Computed values

compound & symmetry & case & theory & remark & result & experiment \\
\hline
MgCdGa$_{4}$O$_{8}$ & F$\bar{4}$3m, no. 216 & - & GGA-PBEsol & - & lattice constant a 8.511 Å; density 5.857 g/cm³; mean distance to the nearest neighbour 2.009 Å; mean distance from Ga to its 6 nearest neighbours 2.010 Å & - \\
SrBaF4 & P4/mmm & neutral Ba-on-Sr antisite, 24-atom cell & GGA-PBEsol & - & mean outward shift of the defect site's first shell of neighbours 0.089 Å; largest shift of a host atom 0.089 Å & - \\
LiFeP & P4/nmm, no. 129 & - & rSCAN & - & density of states within about 0.2 eV of the Fermi level 0.481 states/eV per atom & - \\
YSn$_{3}$(111) surface & Pm$\bar{3}$m, no. 221 & 5.3 Å thick & r²SCAN+rVV10 & - & work function 3.9 eV & - \\
wurtzite AlP(10$\bar{1}$0) surface & P6$_{3}$mc, no. 186 & 16.7 Å thick & r²SCAN & doubtful: it includes the strain energy of another functional's geometry & surface energy 0.9 J/m² & - \\
WMoSSe3 & Pmn21 & - & HSE06@PBE & - & theoretical widest gap near the Fermi level 1.293 eV; theoretical gap between filled and empty levels 1.293 eV & - \\
Sc$_{2}$InGaO$_{6}$ & R3, no. 146 & - & SevenNet-l3i5 (machine-learned potential) & - & shear modulus (Hill average) 69.23 GPa; Young's modulus (Hill average) 182.7 GPa; highest zone-centre vibration of the computed cell 616.1 cm⁻¹; energy of mixing from ScInO3 and ScGaO3 in the R32 structure -0.055 meV/atom; Poisson's ratio (Hill average) 0.319; longitudinal speed of sound in a polycrystal 7.058 km/s & - \\
Ga$_{3}$AlP$_{4}$ & P3m1, no. 156 & neutral antisite gallium on the aluminum sublattice (Ga$_\text{Al}$), 32-atom simulation cell & GGA-PBE & - & theoretical widest gap near the Fermi level 1.367 eV; theoretical gap between filled and empty levels 1.367 eV & - \\
NaBiO$_{2}$ & I4$_{1}$/amd, no. 141 & - & MACE-MPA-0 (machine-learned potential) & - & volume 15 Å³ per atom & NaBiO2 (C2/c): volume = 15.60 Å³/atom (diffraction) \\
In$_{2}$Al$_{8}$P$_{5}$Sb$_{2}$As$_{3}$ & Cm, no. 8 & - & GGA-PBE & - & hole mass (harmonic mean over directions) 0.337 m_e; energy of mixing from In2Al8P5Sb5 and In2Al8P5As5 in the Cm structure 8.237 meV/atom & - \\
Ni$_{4}$Si$_{3}$Ge & Pm, no. 6 & - & GGA-PBE & - & formation energy -0.4 eV per atom & - \\
CoP$_{3}$ skutterudite & - & - & SCAN & doubtful & density of states within about 0.4 eV of the Fermi level 0.033 states/eV per atom & - \\
CdAs(010) surface & Pbca, no. 61 & 7.8 Å thick & GGA-PBEsol & - & electron affinity 3.9 eV & - \\
Ni & Fm-3m & (001) surface, 3.5 Å film & GGA-PBEsol & - & density of states within about 0.2 eV of the Fermi level 1.682 states/eV per atom; spin polarisation near the Fermi level -76.70 %; largest spin moment on one atom 0.698 μB & - \\
RhPb$_{2}$(101) surface & I4/mcm, no. 140 & 6.6 Å thick & RPBE & - & work function 3.6 eV & - \\
antiperovskite Na$_{3}$OCl & - & neutral native oxygen interstitial (O$_\text{i}$), 40-atom simulation cell & r²SCAN & - & net spin moment of the cell 2 μB & - \\
ZrPtS$_{2}$Se$_{2}$ & Pm, no. 6 & - & r²SCAN+D3(BJ) & - & volume 22 Å³ per atom & - \\
InGaP$_{2}$ & P3m1, no. 156 & neutral phosphorus vacancy (V$_\text{P}$) (next to 3 Ga and 1 In), 36-atom host supercell, chemical potentials taken from the elemental phases & revPBE & doubtful: it includes the strain energy of another functional's geometry & formation energy 2.4 eV & - \\
La$_{4}$HfZr$_{3}$O$_{14}$ & R$\bar{3}$m, no. 166 & fluorine substituting for oxygen (F$_\text{O}$) (next to 2 Zr), 1/28 substitution & r²SCAN & - & net spin moment of the cell 1 μB; largest spin moment on one atom 0.086 μB & - \\
Zr$_{2}$VSe$_{6}$ & - & 2D sheet & GGA-PBE & - & density of states within about 0.4 eV of the Fermi level 0.447 states/eV per atom; spin polarisation near the Fermi level 72.34 %; largest spin moment on one atom 1.172 μB & - \\
Mo2S3Se & Pm & sheet, 1 layer & r²SCAN+D3(BJ) & doubtful & electron affinity 4.0 eV & - \\
stishovite (SiO$_{2}$) & P4$_{2}$/mnm, no. 136 & (001)-oriented surface, 5.4 Å thick & GGA-PBEsol & - & electron affinity 3.8 eV & SiO2 (amorphous): electron affinity = 0.9 eV (300 K, approximate) \\
MoSSe & P$\bar{6}$m2, no. 187 & vanadium substituting for molybdenum (next to 6 S), 1/8 substitution & r²SCAN+rVV10 & - & theoretical widest gap near the Fermi level 0.545 eV; theoretical gap between filled and empty levels 0.000 eV & MoSSe (Janus 1H monolayer, P3m1): optical gap = 1.75 eV (monolayer, 77 K, photoluminescence) \\
YScInN$_{3}$(010) surface & Imm2, no. 44 & 4.7 Å thick & GGA-PBE & - & electron affinity 2.5 eV & - \\